Simulation summary

InGa4P3As2 (Imm2, orthorhombic) was studied in DD-RSH-CAM, where its calculated minimum direct band gap equals 1.790 eV.

Within DFT-HSE06, SrYInSnO6 (R3, rhombohedral) is found to have a calculated minimum direct band gap of 4.151 eV.

InGaAl2N4 (C2/m, monoclinic) (at 7.5 GPa) was studied in DFT-PBEsol, where its calculated minimum direct band gap equals 2.323 eV.

Experiment gives unstrained BeGeN2 (Pmc21) a band gap of 4.9 eV (powder, diffuse reflectance). Within DSH, BeGeN2 (I-42d, tetragonal) (+0.8% biaxial strain in the (100) plane) is found to have a calculated minimum direct band gap of 5.108 eV.

Cs2Na2ZrS3Se (P1, triclinic) (on the lattice of Cs2Ag2ZrS3Se) was studied in AM05, where its calculated minimum direct band gap equals 2.844 eV.

Within DFT-HSE06, In2GaAlSb3As (P1) (-1% biaxial strain in the (001) plane) is found to have a calculated minimum direct band gap of 0.864 eV, an E_strained − E_unstrained of 1.642 meV per atom and an average in-plane stress (tensile positive) of -0.833 GPa.

Within DFT-HSE06, Zn3As2O8 (P-1, triclinic) is found to have a calculated minimum direct band gap of 4.378 eV.

Within optPBE-vdW, thiophosphoryl fluoride (PSF3) (Pmn21, orthorhombic) (at 1.5 GPa) is found to have a calculated minimum direct band gap of 4.355 eV.

As measured, unstrained Mg2SiO4 (forsterite, Pnma) has a band gap of 8.7 eV (300 K, normal-incidence specular reflectance). magnesium orthosilicate (Mg2SiO4) (P-3m1, trigonal) (+2.4% uniaxial strain along [1-100]) was studied in r²SCAN+D3(BJ), where its calculated minimum direct band gap equals 5.645 eV.

MgZnSSe (Pmm2, orthorhombic) was studied in SCAN0, where its calculated minimum direct band gap equals 4.148 eV.

Within DFT-HSE06, NaAgCdPbO4 (I-4, tetragonal) (remark: doubtful) is found to have a calculated minimum direct band gap of 1.139 eV.

scandium phosphate (ScPO4) (Cmmm, orthorhombic) (on the lattice of ScSbO4) was studied in GW (G0W0@r²SCAN), where its calculated minimum direct band gap equals 1.866 eV.

RbKMg2As2 (P4mm) (on the lattice of RbKMg2P2) was studied in DFT-HSE06, where its calculated minimum direct band gap equals 2.233 eV.

Ag2CdGeS2Se2 (Fmm2, orthorhombic) was studied in r²SCANh, where its calculated minimum direct band gap equals 1.090 eV.

Within HSE06+D3(BJ), Sn2TiS2Se4 (P-3m1, trigonal) (+1.5% biaxial strain in the (0001) plane) is found to have a calculated minimum direct band gap of 0.826 eV, an E_strained − E_unstrained of 4.604 meV per atom and an average in-plane stress (tensile positive) of 2.221 GPa.

PbHgSSe (P3m1) was studied in WC, where its calculated minimum direct band gap equals 1.050 eV.

Cd4Zn2Se3STe2 (C2, monoclinic) was studied in PBE0-1/3, where its calculated minimum direct band gap equals 2.496 eV.

Sr6Bi3IBr2 (C2/m, monoclinic) was studied in DFT-HSE06, where its calculated minimum direct band gap equals 1.297 eV.

Cu2HgSnTe4 (I-42m) was studied in PBE0, where its calculated minimum direct band gap equals 1.007 eV.

CuAu-ordered GaAlAs2 (-0.75% biaxial strain in the (100) plane) was studied in DFT-HSE06, where its calculated minimum direct band gap equals 1.949 eV.

Within DFT-r2SCAN, Pb5Sn3Se8 (R-3m) (remark: doubtful: the gap is so narrow that the bands may be crossed or inverted) is found to have a calculated minimum direct band gap of 0.108 eV.

Within DFT-HSE06, In2BiSbS6 (Pmn21, orthorhombic) (+1.5% biaxial strain in the (100) plane) is found to have a calculated minimum direct band gap of 2.463 eV, an E_strained − E_unstrained of 1.468 meV per atom and an average in-plane stress (tensile positive) of 0.602 GPa.

In experiments on unstrained CdSe (α, P63mc), the band gap is 1.74 eV (298 K). wurtzite cadmium selenide (-1.5% biaxial strain in the (11-20) plane) was studied in PBEsol+D3(BJ), where its calculated minimum direct band gap equals 0.601 eV.

ScBiO2I2 (P4mm, tetragonal) was studied in DFT (LDA), where its calculated minimum direct band gap equals 2.201 eV.